First-principles data

Formula, Symmetry, Case, measured, Theory, Remark, Result
orthorhombic ordered HfSi0.5Ge0.5, Pmmm, -, -, GGA-PBE, -, density 10.30 g/cm³; mean distance to the nearest neighbour 2.733 Å; lattice constant a 3.799 Å; lattice constant b 3.931 Å; lattice constant c 4.941 Å; mean distance from the Hf site to its 12 nearest neighbours 3.002 Å
BaCaSn2O6, P4/mmm, -, -, HSE06@PBE, -, calculated band gap 3.04 eV
orthorhombic HfWO5 (hafnium tungsten oxide), Pmn21, under an applied pressure of 16 GPa, -, r2SCAN meta-GGA, -, longest distance from W to its first shell of neighbours 2.048 Å; change in volume -7.370 %
zinc-blende AlAs, F-43m, +1.5% uniaxial strain along [111], unstrained AlAs (F-43m): volume = 22.67 Å³/atom (diffraction), GGA-PBE, -, volume 23.8 Å³ per atom
rhombohedral ordered CsPbBr1.5Cl1.5, R-3m, +1% (0001) biaxial strain, -, rev-vdW-DF2, -, volume 40.3 Å³ per atom
RuCoPt2Si8, P2/m, -, -, DFT-LDA, -, density 7.409 g/cm³; mean distance to the nearest neighbour 2.339 Å; lattice constant a 6.837 Å; lattice constant b 3.892 Å; lattice constant c 6.935 Å; β of the conventional cell 109.8 °
2H-GaAs, -, at the lattice parameters of AlAs, "GaAs (P63mc): highest zone-centre phonon = 267 cm⁻¹ (nanostructure, Raman scattering at room temperature)", GGA-PBEsol, without LO-TO splitting, highest zone-center phonon 262 cm⁻¹
ordered InSe0.5S0.5, -, 2D form, -, r2SCAN+D3(BJ), -, formation energy -0.66 eV per atom
KNaMgF4, I4mm, -2.4% biaxial strain in the (001) plane, -, GGA-PBEsol, -, volume 13.3 Å³ per atom
monoclinic ordered Mg0.375Zn0.625O, Pm, "Pm ordered phase, 54% dissimilar pairs", -, SevenNet-l3i5 (machine-learned potential), -, formation energy -1.89 eV per atom
trigonal Al3P2As, P3m1, shear strain of +4.5% between the [1-100] and [11-20] directions, -, GGA-PBEsol, -, energy relative to the unstrained cell 6.419 meV/atom; shear stress 2.149 GPa
NaNbO3, R3m, -, "NaNbO3 (orthorhombic, Pbcm): density = 4.55 g/cm³", r2SCAN meta-GGA, -, lattice constant a 5.582 Å; lattice constant c 6.914 Å; density 4.377 g/cm³
hexagonal BN, -, shear strain of +2.25% between the [11-20] and [1-100] directions, "unstrained BN (h-BN, P63/mmc): band gap = 5.9 eV (approximate)", rev-vdW-DF2, -, calculated band gap 3.48 eV
orthorhombic Ni-Au-In-Sn compound Ni3Au3InSn, Pmm2, -, -, GGA-PBEsol, -, magnetic moment 0.06 μB per atom
PtNiCu2Al4, Pmmm, -, -, GGA-PBE, -, formation energy -0.51 eV per atom
MgCdS2O8, Amm2, -, -, GGA-PBEsol, -, electron effective mass 0.48 electron masses
hexagonal WTi2ReS8 (tungsten titanium rhenium sulfide), P-6m2, +1.6% biaxial (0001) strain at constant perpendicular cell length, -, GGA-PBE, "doubtful: the cells may be in different spin or electronic states, so their differences needn't come from the stated change", magnetic moment 0.00 μB per atom
tetragonal Rh-Pt-Ga compound RhPtGa2, P4/mmm, -, -, GGA-PBEsol, without LO-TO splitting, highest zone-center phonon 225 cm⁻¹
rhombohedral Mn2Ni4InSb (manganese nickel indium antimonide), R-3m, -, -, GGA-PBE, -, formation energy -0.13 eV per atom
orthorhombic ordered Sn0.25Ge0.625Si0.125, Aem2, -, -, GFN1-xTB (tight binding), -, energy relative to the I-4 order 9.068 meV/atom
monoclinic TaSi3C4, Cm, at the lattice parameters of GeSi3C4, -, r2SCAN meta-GGA, -, density of states within about 0.2 eV of the Fermi level 0.299 states/eV per atom
cubic Ta-Mo-Cd compound Ta2MoCd, Fm-3m, -, -, PET-OMAD-S (machine-learned potential), -, elastic constant C11 185.2 GPa; elastic constant C12 199.6 GPa; elastic constant C44 39.88 GPa
orthorhombic ordered HfS1.5Se0.5, Imm2, -, -, GGA-PBEsol, -, density 6.452 g/cm³; mean distance to the nearest neighbour 2.554 Å; lattice constant a 7.260 Å; lattice constant b 7.339 Å; lattice constant c 10.28 Å; mean distance from the Hf site to its 6 nearest neighbours 2.566 Å
Ta3VN4O4, Cm, on the lattice of Ta3NbN4O4, -, r2SCAN meta-GGA, -, mean distance to the nearest neighbour 1.903 Å; mean distance from the V site to its 6 nearest neighbours 2.028 Å
orthorhombic La-Co-Al compound LaCoAl4, Pmma, "ε_[001] = -0.8%, uniaxial", unstrained LaCoAl4 (Pmma): volume = 18.40 Å³/atom (diffraction), CHGNet 0.3.0 (machine-learned potential), -, volume 18.3 Å³ per atom
tetragonal Hf5CrN6 (hafnium chromium nitride), P4/mmm, at the lattice parameters of Hf5TiN6, -, GGA-PBE, -, density of states within about 0.4 eV of the Fermi level 0.316 states/eV per atom; spin polarisation near the Fermi level 7.14 %; largest spin moment on one atom 3.039 μB
tetragonal Li2TlSe2 (lithium thallium selenide), I4/mmm, -, -, r2SCAN meta-GGA, -, density 5.646 g/cm³; mean distance to the nearest neighbour 2.752 Å; lattice constant a 4.424 Å; lattice constant c 11.31 Å; mean distance from the Li site to its 8 nearest neighbours 2.849 Å
cubic CoSbS, P213, "ε_[001] = -1%, uniaxial", "unstrained CoSbS (pararammelsbergite type, Pbca): band gap = 0.5 eV (thermal gap, from data above 600 K, resistivity vs temperature)", PBE0, "doubtful: the step to a band edge, which was taken from another method's bands, may not hold here", calculated smallest direct gap 2.243 eV
monoclinic GeC3O8, C2, +1.5% (001) biaxial strain, -, MACE-MPA-0 (machine-learned potential), -, volume 9.6 Å³ per atom
monoclinic ordered Cd2NiSe1.5Te1.5, Pm, -, -, GGA-PBE, -, volume 28.8 Å³ per atom
CaIrO3-type Ga2O3, -, -, -, PBE+D4, doubtful: it includes the strain energy of another functional's geometry, energy relative to the C2/m structure 247.8 meV/atom
InPS4, I-4, +1.5% biaxial strain in the (100) plane, -, GGA-PBEsol, without LO-TO splitting, highest zone-center phonon 541 cm⁻¹